First-principles data

In experiments on AlN (P63mc), the band gap is 6.2 eV (2H, 300 K). According to HSE06, wurtzite aluminium nitride has a calculated Eg of 5.55 eV.

According to PBEsol, Mg4ReGa (F-43m) has a theoretical density of 5.467 g/cm^3, an average distance from each atom to its closest neighbor of 2.806 Å, a cell length a of 7.542 Å and a ⟨dNN⟩ (Mg site, 6-fold coordination) of 2.667 Å.

At the PBE level, CoCuPt (P63/mmc) (on the lattice of CoCuIn) shows a net magnetization of 0.74 μB per atom.

At the PET-MAD-S 1.6 (machine-learned potential) level, Si2GeSn (R3m) (+2.4% uniaxial strain along [1-100]) shows an E_strain of 3.844 meV/atom and a σ (uniaxial, tension positive) of 2.157 GPa.

As measured, unstrained InAs (F-43m) has a highest zone-centre phonon of 215 cm⁻¹ (polycrystal, far-infrared reflectivity). According to PBEsol+D3(BJ), zinc-blende indium monoarsenide ((111) plane strained biaxially by -1.2%) (remark: without LO-TO splitting) has a top zone-centre optical mode of 226 cm⁻¹.

In experiments on SiC (phase not stated), the formation enthalpy is -65.3 kJ/mol, or -0.338 eV/atom (298 K). At the PBE level, carborundum (SiC) (No. 187) shows an E_form of 1.07 eV atom⁻¹.

At the HSE06@PBE level, GeSi2S6 (No. 21) shows a calculated Eg^dir of 2.284 eV.

According to LDA, ordered In0.4Ga0.6P (No. 160) has a V/N of 21.7 Å³/atom.

According to PBEsol, BAl2N3 (No. 156) has a cell length a of 2.940 Å, a lattice constant c of 7.202 Å, a theoretical density of 3.291 g/cm^3 and an average distance from each atom to its closest neighbor of 1.722 Å.

At the PBE level, NaLaVO4 (No. 107) shows a cell length a of 3.807 Å, a lattice constant c of 12.27 Å, a theoretical density of 5.169 g/cm^3, an average distance from each atom to its closest neighbor of 2.049 Å, a distance from oxygen to the closest atom in its first coordination shell of 1.844 Å and a maximum first-shell bond length around oxygen of 2.336 Å.

According to GW (G0W0@LDA), Ga2AlAs3 (No. 156) has a calculated Eg of 1.21 eV.

At the LDA level, In3Se2S (No. 8) shows a calculated Eg^dir of 0.222 eV.